Q: What does rev-vdW-DF2 give for Zn2PBr (P3m1)?
A: The mass density is 4.176 g/cm3, the mean distance to the closest neighbouring atom is 2.379 Å, the a-axis length is 4.008 Å, the unit cell dimension c is 6.906 Å and the mean first-shell distance at the Zn site is 2.306 Å.

Task: estimate the r²SCAN+rVV10 result for AgBiOCl2 (Cmcm).
Answer: computed energy gap 1.48 eV

Q: What does rev-vdW-DF2 give for NbTiN2 (P4/mmm) (at the lattice parameters of HfTiN2)?
A: The density of states within about 0.2 eV of the Fermi energy is 0.500 states/eV per atom, the Fermi velocity averaged over the Fermi surface is 7.379 10⁵ m/s, the GH is 148.3 GPa, the Young's modulus (Voigt–Reuss–Hill average) is 372.4 GPa, the c11 is 441.0 GPa and the c12 is 205.2 GPa.

Q: What does HSE06@PBE give for LiNbO3-type LiTaO3?
A: The computed smallest direct gap is 5.678 eV.
When LiTaO3 (R3c) is measured, the smallest direct gap is 4.9 eV (298 K).

Q: What does PBE give for W2Mo5N7 (P-6m2) (-2.25% biaxial strain in the (0001) plane)?
A: The cell volume per atom is 10.0 Å³/atom.

Task: estimate the PBEsol result for θ-TaN (P-6m2) (-2.4% (0001) biaxial strain).
Answer: frequency of the lowest Γ-point optical mode (negative values denote imaginary frequencies) 558.1 cm⁻¹

Task: estimate the PBE result for ordered In0.5Ga0.5N (P-4m2) (+3% [110] uniaxial strain).
Answer: E_strain 3.868 meV per atom and uniaxial tensile stress (negative in compression) 3.647 GPa

Q: What does PBE give for InScNAs (P3m1)?
A: The cell volume per atom is 20.8 Å³/atom.

Q: What does PBE+D3(BJ) give for a 2D sheet of In8Te2Se5S (εyy = +3%, other strain components zero, y in-plane and ⊥ shortest lattice vector)?
A: The electron affinity (EA) is 4.42 eV.

Q: What does PET-OMat-S (machine-learned potential) give for zinc-blende Si0.5Sn0.5 (-1% [111] uniaxial strain) (remark: without LO-TO splitting)?
A: The ω_max(Γ) is 341 cm⁻¹.

Q: What does PET-OMat-S (machine-learned potential) give for RuCoSi4 (R-3m)?
A: The cell volume per atom is 14.0 Å³/atom.

Q: What does r²SCAN give for CsCl-type PdLi (+1% (001) biaxial strain)?
A: The cell volume per atom is 13.2 Å³/atom.
In experiments on unstrained PdLi (Pm-3m), the volume is 13.31 Å³/atom (diffraction).

Task: estimate the PBE+D3 result for Lu2AsBi (R-3m).
Answer: density of states within about 0.2 eV of the Fermi energy 0.179 states/eV per atom, Fermi velocity averaged over the Fermi surface 6.947 10⁵ m/s, GH 43.16 GPa, Young's modulus (Voigt–Reuss–Hill average) 106.9 GPa, c11 118.1 GPa and c12 32.83 GPa

Q: What does PBEsol give for ordered W0.5Mo0.5S3 (P4mm)?
A: The cell volume per atom is 28.9 Å³/atom.

Q: What does PBEsol give for PdCoNi6 (R-3m) (at a pressure of 5 GPa)?
A: The ΔV/V0 is -2.173 %.

Task: estimate the PBEsol result for In2AlGaO6 (R3) (+2% (0001) biaxial strain).
Answer: cell volume per atom 10.9 Å³/atom

Q: What does PBEsol give for Be2Ge (Fm-3m)?
A: The cell volume per atom is 12.6 Å³/atom.

Q: What does GFN1-xTB (tight binding) give for ordered Si0.5Ge0.5 (Pmma) (-1% (010) biaxial strain)?
A: The E_strain is 2.158 meV per atom and the mean in-plane normal stress in the tension-positive convention is -1.485 GPa.

Q: What does SevenNet-l3i5 (machine-learned potential) give for Mo2CoNiP2 (P-62m) (at a pressure of 4.5 GPa)?
A: The cell volume per atom is 12.1 Å³/atom.

Task: estimate the PBEsol result for AgInFe2Te4 (I-42m) (-0.75% (001) biaxial strain) (remark: doubtful: the cell may not be fully relaxed).
Answer: maximum spin magnetic moment on a single atom 2.798 Bohr magnetons and E_strain 0.500 meV per atom

Q: What does PBEsol give for Ga2GeSiO7 (Cm)?
A: The E_form is -2.07 eV atom⁻¹.

Q: What does vdW-DF-cx give for SrVAs2 (P21/c)?
A: The magnetic moment is 0.25 μB/atom.

Q: What does CHGNet 0.3.0 (machine-learned potential) give for Th2SbN2 (I4/mmm) (remark: without LO-TO splitting)?
A: The ω_max(Γ) is 471 cm⁻¹.

Q: What does PET-OMat-S (machine-learned potential) give for Co6Mn (P-3m1)?
A: The bulk elastic modulus is 90 GPa.